1. cubic NiMoTi2 (Fm-3m), neutral nickel vacancy defect, 32-site supercell, all Δμ = 0 relative to the elemental phases: LDA (remark: doubtful: it includes the strain energy of another functional's geometry) formation energy 2.98 eV
2. tetragonal ordered Hf0.75Zr0.25O2 (I-42m): AM05 calculated widest gap near the Fermi level 4.460 eV, calculated gap between filled and empty levels 4.460 eV
3. ScSnSe2I (I-4m2), (100) surface, 4.5 Å film: BLYP electron affinity 3.76 eV
4. rhombohedral CdPbSSe (R3m): HSE06@PBE calculated band gap 1.18 eV
5. trigonal ordered Mg0.25Zn0.75S (P3m1): HSE06@PBE calculated band gap 3.56 eV; vs experiment: Mg0.25Zn0.75S (alloy, P63mc): band gap = 3.95 eV (film, 300 K, optical transmission)
6. rhombohedral ScAgS2 (R3m), (11-20) slab, film 3.8 angstroms in thickness: HSE06 calculated band gap 3.09 eV
7. silicon disulfide, selenium substitutional on sulfur in a sheet, 1 of 24 replaced: PBEsol electron affinity 3.92 eV
8. CdBe4Au3 (R3), Zn substituting for Be (13-fold site), 6.25% Zn: r²SCAN density of states within about 0.4 eV of the Fermi level 0.195 states/eV per atom
9. orthorhombic ordered Si0.125Ge0.875 (Cmm2), phosphorus substitutional on germanium (site 4 of 4), 1-in-28 doping, with -1% equibiaxial strain parallel to (110): PBEsol lattice constant a 7.913 Å, lattice constant b 8.041 Å, lattice constant c 5.595 Å, mean distance from the doped site to its 4 nearest neighbours 2.396 Å, change in volume per atom 0.127 %
10. tetragonal ordered Hf0.5Zr0.5C (P4/mmm), neutral zirconium antisite on the hafnium site, 32-site supercell, all Δμ = 0 relative to the elemental phases: PBEsol formation energy 0.19 eV
11. hexagonal AgCo (P-6m2), (11-20) slab, film 5.4 angstroms in thickness: PBE density of states within about 0.2 eV of the Fermi level 1.248 states/eV per atom, spin polarisation near the Fermi level -72.19 %, largest spin moment on one atom 1.829 μB
12. hexagonal WSiC2 (P63mc), neutral tungsten vacancy defect, simulation box of 32 atoms: PBEsol density of states within about 0.4 eV of the Fermi level 0.319 states/eV per atom
13. ordered GeTe0.25Se0.75, sheet: PET-OMAD-S (machine-learned potential) energy of mixing from GeSe and GeTe as such sheets 6.826 meV/atom
14. tetragonal ordered Si0.5Sn0.25Ge0.25 (P-4m2): PBEsol elastic Debye temperature 372.2 K
15. trigonal Ta2HfC3 (P-3m1): SevenNet-0 (machine-learned potential) elastic constant C44 176.7 GPa
16. rhombohedral ZnSiAsBi (R3m), (11-20) slab, film 4.2 angstroms in thickness: vdW-DF-C09 (remark: doubtful: it includes the strain energy of another functional's geometry) surface energy 0.63 J/m²
17. tetragonal ordered Sc0.5In0.5N (P4/mmm), (110) slab, film 4.6 angstroms in thickness: PET-OMat-S (machine-learned potential) surface energy 0.84 J/m²
18. trigonal SnSi2C3 (P3m1): SevenNet-0 (machine-learned potential) volume 12.5 Å³ per atom
19. monoclinic ordered Sn0.5Ge0.5Sb2Te4 (P2/m): PET-OMat-S (machine-learned potential) (remark: doubtful: the cells may differ in a second way, such as a distortion that only some of them made, so their differences needn't come from the stated change) energy of mixing from GeSb2Te4 and SnSb2Te4 in the R-3m structure 6.626 meV/atom
20. trigonal platinum(IV) sulfide (P-3m1), sheet, 1-layer slab: LDA (remark: doubtful) hole mass (harmonic mean over directions) 0.768 m_e
21. matlockite PbFCl, (100) slab, film 4.1 angstroms in thickness: PET-MAD-S 1.6 (machine-learned potential) surface energy 0.26 J/m²
22. rhombohedral ordered Mg0.2Zn0.8S (R3m), (11-20) slab, film 5.8 angstroms in thickness: PBEsol calculated smallest direct gap 2.647 eV
23. tetragonal potassium palladium(II) chloride (P4/mmm): HSE06 calculated band gap 3.12 eV; vs experiment: optical gap = 1.83 eV (single crystal, 8 K, optical absorption)
24. monoclinic ordered Ga0.4Al0.6As0.8Sb0.2 (Cm), tin substitutional on gallium (next to 1 As and 3 Sb), 1 of 6 replaced: PBEsol lattice constant a 7.118 Å, lattice constant b 4.084 Å, lattice constant c 16.93 Å, mean distance from the doped site to its 4 nearest neighbours 2.723 Å, change in volume per atom 1.708 %